Simulation summary

| compound | symmetry | system | lab value | functional | remark | calculated band gap [eV] |
|---|---|---|---|---|---|---|
| Y4Sc3GaC4O4 | Pm | - | - | r2SCAN meta-GGA | - | 0.82 |
| CaAgGe2 | - | thin film exposing the (010) face, about 8 Å thick, orientation given in the ordered crystal's axes, with cadmium in place of the outermost silver | - | HISS | - | 0.00 |
| wurtzite CdO | - | (11-20) face, film thickness 14.5 Å | bulk CdO (Fm-3m): optical gap = 2.3 eV | HISS | - | 2.18 |
| ZrIr | Cmcm | (001) face, film thickness 8.6 Å | - | vdW-DF3-opt2 | - | 0.00 |
| MgV2Rh3 | P4/mmm | (110) face, film thickness 8.0 Å | - | HSE06 hybrid DFT | - | 0.00 |
| MoReS3Te | Pmn2_1 | free-standing 2D crystal, 1-layer | - | HSE06+D3(BJ) | - | 0.00 |
| Mg2Cd3S5 | Imm2 | (100) face, film thickness 8.1 Å | - | HSE06 hybrid DFT | - | 3.28 |
| MgSc2SnO6 | - | thin film exposing the (10-10) face, about 9 Å thick, orientation given in the ordered crystal's axes, with aluminum in place of the outermost scandium | - | HSE06 hybrid DFT | - | 2.07 |
| HfSn2Se6 | P-31m | free-standing 2D crystal, 3 ML | - | HSE12s | - | 1.11 |
| InGaSSe | Cm | - | - | rev-vdW-DF2 | - | 1.02 |
| Ti3Co | Imm2 | (100) face, film thickness 8.6 Å | bulk Ti3Co (phase not stated): band gap = 0 eV (a metal, no gap) | HSE06 hybrid DFT | - | 0.00 |
| LuRhSn | P-62m | (10-10) surface, 19.5 Å film | - | r2SCAN+SOC | - | 0.00 |
| La2SnO | - | (001) film, about 9 Å thick (on the ordered crystal's own axes), with Y for the outermost La | - | r2SCAN meta-GGA | - | 0.00 |
| LiAgF2 | P4/mmm | - | - | WC | doubtful: the gap is so narrow that the bands may be crossed or inverted | 0.12 |
| Mg3Si2 | - | thin film exposing the (100) face, approx. thickness 8 Å, Zn instead of the outermost Mg | - | HSE06 hybrid DFT | - | 0.00 |
| Ta3O7F | Cmmm | (010) face, film thickness 5.3 Å | - | HISS | - | 4.67 |
| HgAlSCl | P3m1 | (11-20) face, film thickness 9.1 Å | - | r2SCAN+D3(BJ)-ATM | - | 1.96 |
| PtS2 | C2/m | - | PtS2 (P-3m1): band gap = 0.95 eV | HSE06+D3 | - | 1.60 |
| CaPS3 | R-3 | free-standing 2D crystal, 2 ML | - | HISS | - | 4.45 |
| ZnCN2 | I-42d | (110) face, film thickness 6.2 Å | bulk ZnCN2 (I-42d): band gap = 4.32 eV (indirect gap) | HISS | doubtful: the cells may differ in a second way, such as a distortion that only some of them made, so their differences needn't come from the stated change | 5.47 |
| CaSn2Bi2 | R-3m | - | - | HSE06 hybrid DFT | - | 0.00 |
| NbTaGe2Sb2 | P4mm | - | - | HSE06 hybrid DFT | - | 0.00 |
| HfNi7As2 | I4/mmm | (100) face, film thickness 7.4 Å | - | HSE06 hybrid DFT | - | 0.00 |
| Mg4ZnGa | P4/mmm | (110) face, film thickness 4.6 Å | - | HSE06 hybrid DFT | - | 0.00 |
| Mg2AgInSe4 | Cm | - | - | DFT (PBEsol) | doubtful: the gap is so narrow that the bands may be crossed or inverted | 0.13 |
| AuIn4Sb | R-3m | (11-20) surface, 9.2 Å film | - | HSE06 hybrid DFT | - | 0.00 |
| Zn2SnSiN4 | Pmn21 | - | - | r2SCAN meta-GGA | - | 1.61 |
| MgTiAu4 | P4/mmm | (101) face, film thickness 12.7 Å | - | HSE06 hybrid DFT | - | 0.00 |
| ZrPdSn | P6_3/mmc | (11-20) face, film thickness 9.3 Å | - | DFT (PBEsol) | - | 0.00 |
| CdCl2-type CoCl2 | R-3m | - | optical gap = 3.35 eV (single crystal, charge-transfer absorption edge) | r2SCAN+SOC | - | 1.50 |
| FeAs | - | thin film exposing the (001) face, approx. thickness 9 Å, Sb instead of the outermost As | - | HISS | - | 0.00 |
| Ba4SbTe2Br | I4/mmm | - | - | DFT-LDA | - | 0.58 |